## ZrWN (P3m1, No. 156)
DFT (PBEsol) results
ρ0λ averaged over transport directions: 13.34 10⁻¹⁶ Ω m²
basal-plane ρλ: 13.74 10⁻¹⁶ Ω m²
ρλ product along [001]: 12.60 10⁻¹⁶ Ω m²
Poisson's ratio (Hill): 0.284
polycrystalline longitudinal sound velocity: 5.950 km/s
polycrystalline transverse sound velocity: 3.265 km/s

## calcite-type ScBO₃
DFT (PBE) results
calculated minimum direct energy gap: 4.167 eV

## CaC₂ (I4/mmm, No. 139), at 10 GPa
DFT (PBEsol) results
volume per atom: 13.6 A^3/atom
experiment: CaC2 (P-1) at ambient pressure: volume 16.32 Å³/atom (diffraction)

## MgAgAs-type LuAuSn
DFT (PBEsol) results
volume per atom: 23.5 A^3/atom
experiment: volume 23.58 Å³/atom (diffraction)

## rocksalt RbF (Fm3̄m, No. 225)
DFT (LDA) results
remark: doubtful
hole effective mass mh* harmonically averaged over directions: 2.215 m_e

## antifluorite Na₂Se
DFT (PBEsol) results
remark: without LO-TO splitting
highest-frequency Γ mode without LO–TO splitting: 179 1/cm

## SrF₂ (Fm3̄m, No. 225), on the lattice of HgF2
HSE06@PBE results
calculated minimum direct energy gap: 9.877 eV

## ordered NaI₀.₇₅Cl₀.₂₅ (Pm3̄m, No. 221)
DFT (PBEsol) results
ΔEf: -1.49 eV/atom

## Pt2GeSi (P4/mmm), on the lattice of Ru2GeSi
DFT (r2SCAN) results
remark: without LO-TO splitting
highest-frequency Γ mode without LO–TO splitting: 367 1/cm

## 2H-CuGaO2 (P63/mmc)
DFT (r2SCAN) results
calculated electronic band gap: 1.32 eV
experiment: CuGaO2 (phase not stated): optical gap 3.6 eV (direct absorption edge, at F and L points)

## B19 MoIr
DFT (PBEsol) results
bulk modulus B0: 342 GPa

## Al₂GaP₂As (I4̄m2, No. 119)
DFT (PBEsol) results
ΔEf: -0.46 eV/atom